Computed values

| compound | symmetry | case | functional | remark | bulk modulus [GPa] | measured |
|---|---|---|---|---|---|---|
| rhombohedral cadmium manganese zirconium oxide (CdMn2ZrO6) | No. 146 | - | MACE-MPA-0 (machine-learned potential) | - | 143 | - |
| cubic Cu-Rh-Al compound CuRh3Al4 | No. 229 | - | PBEsol | - | 191 | - |
| Cr2In | I4/mmm | - | HSE06 | - | 178 | - |
| monoclinic ordered NbAs0.75P0.25 | No. 5 | - | PET-OMAD-S (machine-learned potential) | - | 161 | - |
| orthorhombic Co-Rh-Ni-Zn compound Co2RhNi3Zn6 | No. 71 | - | MACE-MPA-0 (machine-learned potential) | - | 148 | - |
| trigonal Mg2Cd4SeTe5 | No. 156 | - | PET-OMat-S (machine-learned potential) | - | 36 | - |
| rhombohedral Al4P3Bi | No. 160 | - | PET-MAD-S 1.6 (machine-learned potential) | - | 69 | - |
| tetragonal potassium indium chloride (KInCl4) | No. 88 | - | PET-MAD-S 1.6 (machine-learned potential) | - | 15 | - |
| γ-magnesium hydride | - | Pbcn starting configuration | r²SCAN | - | 52 | bulk modulus 44 GPa (295 K) |
| tetragonal sodium zinc gallium oxide (NaZn2GaO4) | No. 121 | - | PBEsol+U | - | 115 | - |
| tetragonal Co-Ni-Zn compound CoNiZn2 | No. 123 | - | PBEsol | - | 166 | - |
| AuCu2In | P4/mmm | - | PBEsol | - | 138 | - |
| orthorhombic ordered W0.5Mo0.5Pt | No. 65 | - | PET-OMAD-S (machine-learned potential) | - | 295 | - |
| monoclinic tin bismuth sulfide (Sn2Bi2S5) | No. 8 | - | PBEsol | - | 40 | - |
| monoclinic ordered MnCd0.5Hg0.5S1.5Se0.5 | No. 6 | - | MACE-MPA-0 (machine-learned potential) | not the ground state | 46 | - |
| Ca4Ag | I4/m | - | PET-OMAD-S (machine-learned potential) | - | 23 | - |
| Cs2Hg3Pb2S8 | P-1 | - | MACE-MPA-0 (machine-learned potential) | - | 14 | - |
| orthorhombic SrAl2Te2Se2 | No. 30 | - | PBEsol | - | 29 | - |
| CsCl-type cesium iodide | No. 221 | at 2 GPa | PET-OMAD-S (machine-learned potential) | - | 22 | CsI (B2 (CsCl-type), Pm-3m) at ambient pressure: bulk modulus 11.9 GPa |
| Sc3Se2S2 | C2/m | - | HSE06 | - | 66 | - |
| orthorhombic Nb-Ru compound Nb5Ru | No. 65 | - | PBEsol | - | 209 | - |
| monoclinic SrBiBO4 | No. 12 | - | PBEsol | - | 69 | - |
| TaNbGe2Si2 | Amm2 | - | PBEsol | - | 173 | - |
| monoclinic potassium thorium gold telluride (K2ThAu2Te4) | No. 12 | - | PET-MAD-S 1.6 (machine-learned potential) | doubtful: the cell is unstable against strain in DFT | 18 | - |
| Ag3AlGa2Se6 | C2 | - | SevenNet-0 (machine-learned potential) | - | 47 | - |
| tetragonal Pt-Pd compound Pt2Pd3 | No. 139 | - | PBEsol | - | 238 | - |
| BaPtAu4 | Cmmm | - | PBEsol | - | 118 | - |
| Zr2Pt2SnSi | R3m | - | PBEsol | - | 157 | - |
| trigonal barium gold mercury arsenide (Ba3Au2Hg2As4) | No. 164 | - | HSE06 | - | 52 | - |
| trigonal zinc cadmium mercury telluride (ZnCd2Hg3Te6) | No. 156 | - | PBEsol | - | 43 | - |
| orthorhombic In4GaP4Bi | No. 44 | - | GFN1-xTB (tight binding) | - | 61 | - |
| orthorhombic calcium bismuth nitride (CaBiN) | No. 59 | - | HSE06 | - | 53 | - |